Computed values

Crystal  Symmetry  Case  Method  Remark  Result  measured
MgAl4  I4/m  -  MACE-MPA-0 (machine-learned potential)  -  formation energy per atom 0.02 eV per atom  -
InSc2Al2N5  Imm2  -  DFT-r2SCAN  -  maximum zone-centre phonon frequency ω_max of the modelled cell 722.0 cm^-1  -
rhombohedral barium titanium oxide  -  -  revTPSS  -  calculated bandgap energy 2.59 eV  BaTiO3 (P4mm): band gap = 3.55 eV (polycrystal, optical band gap)
zirconium monotelluride  P4/nmm  under biaxial strain of +2.4% in the (001) plane  r2SCAN+D3(BJ)  doubtful  lattice constant c 6.878 Å  -
Cs2Rb2MgCd3P4  Fmm2  -  DFT-PBEsol  -  formation energy per atom -0.43 eV per atom  -
In2GaAlSbAs3  P1  -  PET-OMat-S+D3(BJ) (machine-learned potential)  -  polycrystalline longitudinal elastic wave velocity vl 4.277 km/s; polycrystalline shear wave velocity 2.351 km/s; Debye temperature from elastic wave velocities 260.2 K  -
KBeN  Cmce  -  DFT-r2SCAN  -  lowest Γ-point phonon frequency excluding acoustic modes (imaginary reported as negative) 82.21 cm^-1; average κL at 300 K 8.529 W m-1 K-1; mean phonon thermal conductivity κph at 300 K, excluding phonon-isotope scattering 8.594 W m-1 K-1  -
Sr4InGa5Si2  Imm2  -  DFT-PBEsol  -  lowest Γ-point phonon frequency excluding acoustic modes (imaginary reported as negative) 26.22 cm^-1  -
HfWC  P31m  -  DFT (LDA)  -  cell volume per atom 13.4 Å³ per atom  -
CaLuGaSi  Amm2  -  DFT-PBEsol  -  calculated bandgap energy 0.00 eV  -
SnZn4Se5  Imm2  under biaxial strain of +0.5% in the (001) plane  PET-OMat-S (machine-learned potential)  -  E_strained − E_unstrained 0.195 meV per atom; average in-plane stress (tensile positive) 0.242 GPa  -
Mg2ZrRh4Ge  P4/mmm  -  SevenNet-0 (machine-learned potential)  -  formation energy per atom -0.71 eV per atom  -
CaCu2  Imma  cell parameters taken from CaAu2  SG4  -  N(E) within ~0.2 eV of EF 0.406 states/eV per atom  -
Cs3NaMoWO8  P3m1  -  DFT-r2SCAN  doubtful  electron effective mass m* 6.67 m₀  -
L12 FePt3  Pm-3m  -  PET-OMat-S (machine-learned potential)  not the ground state  lowest Γ-point phonon frequency excluding acoustic modes (imaginary reported as negative) 104.3 cm^-1  -
Al3BP4  Pmm2  -  DFT-PBEsol  -  lowest Γ-point phonon frequency excluding acoustic modes (imaginary reported as negative) 113.6 cm^-1  -
Hg5S2Se3  I-4m2  -  DFT-PBEsol  without LO-TO splitting  ω_max(Γ) 240 cm^-1  -
Ba2SnGeO6  P2_1  -  DFT (LDA)  -  calculated bandgap energy 2.63 eV  -
Sr2Ni3  Immm  -  DFT-PBEsol  -  lowest Γ-point phonon frequency excluding acoustic modes (imaginary reported as negative) 95.56 cm^-1; dimensionless electron–phonon coupling λel-ph 0.172; average distance an electron travels between collisions at 300 K 10.44 nm  -
SnCu  R-3m  -  GAM  doubtful: it relaxed to a cell whose proportions differ from the given one's by over 8%  formation energy per atom 0.09 eV per atom  -
Mg4Nb2Pd3Au3  I4/mmm  -  DFT-r2SCAN  doubtful: the cell and its end members may not have kept one structure  excess enthalpy over a mechanical mixture of P4/mmm Mg2NbPd3 and P4/mmm Mg2NbAu3 3.977 meV per atom  -
In4AlSb4As  Imm2  -  DFT-HSE06  -  electron effective mass m* 0.03 m₀  -
In5N2PAs2  Cm  -  DFT-r2SCAN  -  lattice parameter along the a axis 13.11 Å; length of lattice vector b 3.973 Å; lattice constant c 9.749 Å; ρ_calc 5.927 g/cm³; mean nearest-neighbor separation 2.340 Å; lattice parameter β (conventional cell) 120.2 degrees  -
TaCuAl  Imma  -  DFT-PBEsol  -  polycrystalline longitudinal elastic wave velocity vl 5.637 km/s; polycrystalline shear wave velocity 3.295 km/s; Debye temperature from elastic wave velocities 449.7 K  -